First-principles data

Formula  Space group  System  Functional  Remark  Result  lab value
Bi2MnTe4  R-3m, #166  -  PBE0  -  calculated Eg 1.90 eV  band gap 0.17 eV (single crystal, 30 K, infrared interband onset)
Cs2F6Hf  P-3m1, #164  -  BLYP  the highest polar mode's  zone-center TO phonon frequency 439 cm^-1  -
AlB2-type B2Hf  P6/mmm, #191  -  r²SCAN  -  cell volume per atom 9.9 A^3/atom  volume 9.90 Å³/atom (diffraction)
xenotime-type O4PSc  -  -  GGA-PBE  -  formation energy -2.87 eV atom⁻¹  -
IrSb3  Im-3  -  BEEF-vdW  -  longitudinal sound speed 4.33 km/s; shear wave velocity 2.54 km/s; Debye temperature (ΘD) 280 K  longitudinal speed of sound 4675 m/s (skutterudite, 298 K, ultrasonic), transverse speed of sound 2717 m/s (skutterudite, 298 K, ultrasonic), Debye temperature 303 K (skutterudite)
In2Li2Se6Si  Cc, #9  r2SCAN+rVV10 optimized structure  HSE  -  calculated Eg 2.45 eV  band gap 2.54 eV (powder)
AgCl6Cs2Sb double perovskite  -  r2SCAN+rVV10 optimized structure  an optimally tuned hybrid with spin-orbit coupling  -  calculated Eg 3.04 eV  -
CaI2  P-3m1, #164  -  rev-vdW-DF2  -  cell volume per atom 39.9 A^3/atom  -
rock-salt EuTe  -  -  HSE  -  modulus of elasticity in shear (isotropic) 22.9 GPa; isotropic Young's modulus 56.3 GPa; aggregate Poisson's ratio 0.228; elastic stiffness constant C11 85.0 GPa; elastic stiffness constant C12 9.2 GPa; elastic stiffness constant C13 9.2 GPa  C11 93.6 GPa (single crystal, 77.6 K, ultrasonic velocities), C12 6.7 GPa (77.6 K)
Nb4O15Sr5  P-3c1, #165  -  PBE0  -  cell volume per atom 13.2 A^3/atom  volume 13.30 Å³/atom (293 K, diffraction)
LaNi  Cmcm, #63  -  rev-vdW-DF2  -  lattice constant a 3.822 Å; unit cell dimension b 10.751 Å; c lattice constant 4.355 Å  a = 3.907, b = 10.81, c = 4.396 Å (on the paper's own axes)
IrNa2O3  C2/m, #12  -  HSE06+D3  the highest of several in any direction  ωLO(Γ) 645 cm^-1  -
ClI  P21/c, #14  -  RPBE  it relaxed far from the starting structure  formation energy -0.18 eV atom⁻¹  formation enthalpy -8 kcal/mol (298 K)
B1 MgO  -  -  GGA-PBEsol  -  longitudinal sound speed 9.53 km/s; shear wave velocity 5.92 km/s; Debye temperature (ΘD) 920 K  longitudinal speed of sound 9.7 km/s (periclase, 298 K, isotropic aggregate (VRH)), transverse speed of sound 6.05 km/s (Voigt-Reuss-Hill average of measured elastic constants), Debye temperature 946 K (calorimetric, low-temperature limit)
B2 GaRh  Pm-3m, #221  -  r²SCAN  -  lattice constant a 3.006 Å  a = 3.01 Å (CsCl type)
stannite Cu2CdSnSe4  I-42m  -  optB86b-vdW  -  cell volume per atom 24.8 A^3/atom  volume 24.26 Å³/atom (diffraction)